{"formula": "orthorhombic ordered PbS0.75Se0.25", "sg": "Imma", "xc": "DFT (PBE)", "reciprocal of the direction-averaged inverse hole effective mass [m0]": 0.109}
{"formula": "face-centered cubic Pt", "experiment": "volume 15.08 Å³/atom (diffraction)", "xc": "DFT (PBE)", "V/N [A^3/atom]": 16}
{"formula": "monoclinic WTa", "sg": "P2/m", "case": "uniaxial strain ∥ [100]: -0.5%", "xc": "r2SCAN meta-GGA", "V/N [A^3/atom]": 17}
{"formula": "vacancy-ordered double perovskite SnRb2Cl6", "sg": "Fm-3m", "case": "uniaxial strain ∥ [110]: +3%", "xc": "r2SCAN meta-GGA", "remark": "doubtful", "reciprocal of the direction-averaged inverse hole effective mass [m0]": 1.589}
{"formula": "orthorhombic AlGaInSb3", "sg": "Imm2", "xc": "DFT (PBEsol)", "heat of formation [eV atom⁻¹]": -0.1}
{"formula": "orthorhombic Pd3Rb2Te4", "sg": "Fddd", "xc": "MACE-MPA-0 (machine-learned potential)", "V/N [A^3/atom]": 32}
{"formula": "rhombohedral Cr2Ti2HfN5", "sg": "R3m", "xc": "DFT (PBEsol)", "density of electronic states g(E) within roughly 0.2 eV on either side of the Fermi level [states/eV per atom]": 0.366, "spin polarization around the Fermi energy [%]": -14.56, "largest on-site spin moment [Bohr magnetons]": 2.205}
{"formula": "NiPS3", "sg": "C2/m", "case": "+0.75% biaxial strain in the (001) plane", "xc": "LDA+U", "magnetic moment [μ_B/atom]": 0.0}
{"formula": "Li5AgCl6", "sg": "P-3m1", "xc": "PET-MAD-S 1.6 (machine-learned potential)", "bulk modulus B_0 [GPa]": 36}
{"formula": "orthorhombic HfSiO4", "sg": "Pmma", "experiment": "HfSiO4 (hafnon, I41/amd): density 6.976 g/cm³ (X-ray)", "xc": "DFT (PBE)", "density ρ [g/cm3]": 3.242, "⟨d_NN⟩ [Å]": 1.728, "lattice constant a [Å]": 5.583, "unit cell dimension b [Å]": 5.935, "lattice constant c [Å]": 8.364, "⟨d⟩ from the Hf site to its 4 NNs [Å]": 1.933}
{"formula": "wurtzite SiC", "experiment": "SiC (3C, F-43m): smallest direct gap 6.0 eV (298 K)", "xc": "HSE06 hybrid DFT", "calculated lowest direct bandgap [eV]": 5.155}
{"formula": "orthorhombic Au3InO2", "sg": "Pmma", "xc": "DFT (PBEsol)", "V/N [A^3/atom]": 19}
{"formula": "spinel SnCd2O4", "xc": "DFT (PBE)", "bulk modulus B_0 [GPa]": 125}
{"formula": "cubic In4AsN3", "sg": "P-43m", "case": "uniaxial strain ∥ [111]: +0.75%", "xc": "r²SCANh", "remark": "doubtful: the k-mesh, or the interpolation on it, may be too coarse", "calculated bandgap [eV]": 0.2}
{"formula": "cubic NaH", "sg": "Fm-3m", "case": "uniaxial strain ∥ [001]: +2.4%", "xc": "TPSS", "electron band mass [m0]": 0.49}
{"formula": "BaSr2Ru3O9", "sg": "Cmmm", "case": "-1.5% biaxial strain in the (100) plane", "xc": "SevenNet-l3i5 (machine-learned potential)", "strain energy per atom [meV/atom]": 4.531, "average of the two in-plane principal stresses (tension taken as positive) [GPa]": -3.687}